Formula; Space group; Case; experiment; Method; Remark; Result
MgCd₄Se₅; No. 119; -; -; PBEsol; -; bulk elastic modulus 51 GPa
Cd₃SSeTe(010) slab; No. 8; 4.3 Å film; -; HSE06@PBE; -; ionisation energy 6.19 eV
TaWGe₂Si₂(010) slab; No. 38; 7.0 Å film; -; r2SCAN; doubtful: it includes the strain energy of another functional's geometry; E_surf 2.07 J/m2
InGaSb₂(100) slab; No. 31; 6.7 Å film; -; PBEsol; -; "average nearest-neighbor distance 2.685 Å; z_max − z_min of the slab's atomic positions 5.103 Å; shortest interatomic contact 2.615 Å"
aluminum nitride(110) slab; No. 216; 9.3 Å film; AlN (F-43m): smallest direct gap 5.93 eV (film, spectroscopic ellipsometry); HSE06@PBE; -; calculated minimum direct band gap 4.202 eV
YGa₂; No. 191; neutral Y vacancy, 24-atom cell; -; r2SCAN; -; D(E) averaged from about 0.4 eV below to about 0.4 eV above EF 0.443 states/eV per atom
Ta₂NbC₃; No. 71; Mn substituting for Ta, 10% Mn; -; PBE; -; "D(E) averaged from about 0.4 eV below to about 0.4 eV above EF 0.368 states/eV per atom; spin polarization near EF 2.57 %; total spin magnetic moment of the cell 2.788 μ_B; largest local spin magnetic moment μ_spin 2.680 μ_B"
AgAuNi₄Sn₄; No. 6; -; -; PW91; -; D(E) averaged from about 0.4 eV below to about 0.4 eV above EF 0.359 states/eV per atom
Ru2Co5Ge2Si2; P3m1; -; -; MACE-MPA-0 (machine-learned potential); -; atomic volume 12.8 Å3/atom
SnPb3S2Se2; -; sheet; -; PBE; doubtful; E_vac − E_CBM 2.99 eV
B2 MnPd(110) slab; No. 221; 8.7 Å film; -; PBEsol; not the ground state; magnetic moment per atom 2.25 Bohr magnetons per atom
Sb4S3Te3; C2/m; (010) surface, 6.1 Å film; -; PBE; -; E_surf 0.31 J/m2